compound	symmetry	case	theory	remark	result	measured
PtWHf₂	Fm3̄m, No. 225	-	MACE-MPA-0 (machine-learned potential)	-	shear modulus (Hill average) 87.78 GPa; Young's modulus (Hill average) 230.6 GPa; elastic constant C11 288.2 GPa; elastic constant C12 165.3 GPa; elastic constant C44 111.5 GPa; Poisson's ratio (Hill average) 0.314	-
CdYCsI₆	P312, No. 149	-	PBEsol	-	lowest optical phonon at the zone centre (negative if imaginary) 22.47 cm⁻¹; mean electronic relative permittivity 3.709; long-wavelength refractive index (mean over directions) 1.926; birefringence (extraordinary less ordinary index) -0.226	-
AlGa₇N₄P₄	P3m1, No. 156	-	PET-OMat-S (machine-learned potential)	-	formation energy -0.30 eV per atom	-
Au₂MgF₈	C2/m, No. 12	-	HSE06+D3(BJ)	-	volume 14.0 Å³ per atom	Au2MgF8 (P21/c): volume 14.02 Å³/atom (diffraction)
AuGeSb	P3m1, No. 156	-	PBEsol	-	lowest optical phonon at the zone centre (negative if imaginary) 100.2 cm⁻¹	-
Se4O9	R-3	-2% biaxial strain in the (0001) plane	rVV10	-	energy relative to the unstrained cell 4.604 meV/atom; mean in-plane stress, positive in tension -3.099 GPa	-
GaPOS3	P1	-	PBEsol	-	elastic Debye temperature 304.4 K	-
Cd₃Mg₂S₄Se	R3m, No. 160	-0.75% isotropic strain within the (101̄0) plane	DSH	-	computed smallest direct gap 2.743 eV	-
HgMg₄O₅	I4/m, No. 87	-	HSE06	-	bulk modulus 156 GPa	-
Zn₅S₂SeTe₂	C2/m, No. 12	-	PET-OMat-S (machine-learned potential)	-	formation energy -0.34 eV per atom	-
Ti₃S₃Se₂Te	R3, No. 146	external pressure of 2 GPa	r²SCAN+D3(BJ)	-	lattice constant a 6.007 Å; lattice constant c 17.64 Å; density 4.748 g/cm³; mean distance to the nearest neighbour 2.462 Å; shortest distance from Se to its first shell of neighbours 2.553 Å; longest distance from Se to its first shell of neighbours 2.553 Å	-
Mg5ZnO6	P-6m2	at 8 GPa	rigid-ion Morse (force field)	-	volume 10.6 Å³ per atom	-
Sc₄AsSb₃	Cmmm, No. 65	-	AM05	-	computed band gap 0.00 eV	-
CuAlI4	I-4	-	HSE06	-	elastic constant C33 15.54 GPa; elastic constant C44 8.07 GPa; Poisson's ratio (Hill average) 0.172; longitudinal speed of sound in a polycrystal 1.772 km/s; transverse speed of sound in a polycrystal 1.115 km/s; elastic Debye temperature 106.5 K	-
Pt₂SnSSe₅	P3m1, No. 156	-	rVV10	-	elastic constant C33 36.41 GPa; elastic constant C44 14.73 GPa; Poisson's ratio (Hill average) 0.285	-
Zr4N4At3Br	Fmm2	-	HSE06+D3(BJ)	-	formation energy -1.68 eV per atom	-
In4Al3P6Sb	Cm	+4.5% shear strain between [001] and [010]	HSE06	-	mean distance to the nearest neighbour 2.435 Å; shortest distance from Al to its first shell of neighbours 2.365 Å; longest distance from Al to its first shell of neighbours 2.623 Å	-
TaGa₂SbO₈	Cmmm, No. 65	-	r²SCAN	-	lowest optical phonon at the zone centre (negative if imaginary) 60.87 cm⁻¹; mean electronic relative permittivity 4.421; long-wavelength refractive index (mean over directions) 2.103	-
MoWS₄	P6̄m2, No. 187	uniaxially strained by -2% along [112̄0]	BEEF-vdW	without LO-TO splitting	highest zone-center phonon 458 cm⁻¹	-
BiSBr	P3m1, No. 156	-	SevenNet-0+D3(BJ) (machine-learned potential)	without LO-TO splitting	highest zone-center phonon 246 cm⁻¹	BiSBr (Pnma): highest zone-centre phonon 286.7 cm⁻¹ (Raman spectroscopy)
ZnHgGe2O6	R3	-	r²SCAN	-	formation energy -1.36 eV per atom	-
AlZnCa	F4̄3m, No. 216	-	HSE06	-	formation energy -0.05 eV per atom	-
MgZnBaTe₃	Cmcm, No. 63	-	r²SCAN	doubtful	mean electronic relative permittivity 8.371; long-wavelength refractive index (mean over directions) 2.893	-
AlGaAsSb	P3m1, No. 156	-	PET-OMAD-S (machine-learned potential)	-	shear modulus (Hill average) 29.87 GPa; Young's modulus (Hill average) 75.96 GPa; elastic constant C11 97.22 GPa; elastic constant C12 38.42 GPa; elastic constant C13 28.10 GPa; elastic constant C33 115.8 GPa	-
Sc4HfTaCo6	I4/mmm	-	HSE06	-	volume 16.1 Å³ per atom	-
VTlF₆	R3̄m, No. 166	-	rVV10	-	elastic Debye temperature 184.0 K	-
SrS₂	I4/mcm, No. 140	-	AFQMC	-	cohesive energy 4.224 eV/atom	-
Lu₄O	Pm3̄m, No. 221	-	PET-OMAD-S (machine-learned potential)	-	shear modulus (Hill average) 36.78 GPa; Young's modulus (Hill average) 94.46 GPa; elastic constant C11 105.8 GPa; elastic constant C12 56.55 GPa; elastic constant C44 48.12 GPa; Poisson's ratio (Hill average) 0.284	-
CdZnZrY	I4/mmm, No. 139	-	vdW-DF-cx	-	formation energy -0.24 eV per atom	-
ZrNa₂O₃	C2/c, No. 15	-	SevenNet-l3i5 (machine-learned potential)	-	formation energy -2.49 eV per atom	formation enthalpy -1686 kJ/mol (powder, 298.15 K, hydrofluoric-acid solution calorimetry)
ScLaO3	C2/c	-	PBEsol	-	density 5.889 g/cm³; mean distance to the nearest neighbour 2.131 Å; lattice constant a 9.888 Å; lattice constant b 5.685 Å; lattice constant c 9.866 Å; β of the conventional cell 109.5 °	ScLaO3 (perovskite, Pnma): density 5.786 g/cm³ (from unit-cell volume)
Ga₂NbZr₃N₂	P3m1, No. 156	-	HSE06	-	volume 15.4 Å³ per atom	-